Simulation summary

In the lab, BiScO3 (C2) shows a volume of 13.73 Å³/atom (diffraction).
Task: estimate the DFT (r2SCAN) result for bismuth scandium oxide [R3m, No. 160].
Answer: average volume per atom 14.7 A^3/atom

Task: estimate the r2SCAN+rVV10 result for ScSbTe [P4/nmm].
Answer: average volume per atom 25.2 A^3/atom